Li2GeMo3O8 (P63mc): theory against experiment

Volume: calculated: r²SCAN+U 10.15 Å³/atom | experiment: 10.13 Å³/atom (293 K, diffraction)